| compound | symmetry | system | functional | remark | result | experiment |
|---|---|---|---|---|---|---|
| CSb₂Sc₂Y₂ | I4/mmm | - | PBEsol | - | bulk modulus 87 GPa | - |
| NiCo2Ge2 | P3m1 | - | PBEsol | - | volume per atom 12.5 Å³ per atom | - |
| wurtzite zinc sulphide | P6₃mc | - | TASK | - | theoretical band gap 3.92 eV | band gap = 3.91 eV (2H, 2 K, gap at Gamma) |
| KTaO3 | Cmmm | - | PET-OMat-S (machine-learned potential) | - | volume per atom 13.8 Å³ per atom | KTaO3 (Pm-3m): volume = 12.69 Å³/atom (298 K, diffraction) |
| RbFeSe2 | I-4m2 | - | WC | not the ground state | D(E) averaged from about 0.2 eV below to about 0.2 eV above E_F 0.948 states/eV per atom; ⟨v_F⟩ 2.797 10⁵ m/s; DOS spin polarization near E_F -31.53 %; maximum site-projected spin moment 2.097 Bohr magnetons | RbFeSe2 (C2/c): ordered moment = 2.66 μB (powder, for Fe, neutron diffraction) |
| Ni₂V₃ | I4/mmm | uniaxial [001] strain of +2%, laterally clamped | MEAM (force field) | without LO-TO splitting | ω_max(Γ) 367 cm-1 | - |
| Al₂Ir₃Zr₂ | R-3m | - | PET-OMat-S (machine-learned potential) | - | formation energy per atom -0.83 eV per atom | - |
| In5N2AsSb2 | R3m | - | v2-sregTM | - | theoretical band gap 0.00 eV | - |
| AgInPdPt | Cmm2 | - | PBEsol | - | a 4.242 angstrom; lattice parameter b 4.251 angstrom; unit-cell edge length c 7.253 angstrom; mass density 13.31 g/cc; mean NN distance 2.775 angstrom; average bond length from In to its 12 closest atoms 2.849 angstrom | - |
| LuSeO3F | P21/m | - | PBEsol | - | maximum zone-centre phonon frequency ω_max of the modelled cell 840.0 cm-1 | - |
| Ba₂Cl₆Sr | P-62m | - | HSE06 | - | volume per atom 28.0 Å³ per atom | - |
| H₆Mg₂Sr | P4/mmm | - | r2SCAN | - | volume per atom 12.7 Å³ per atom | - |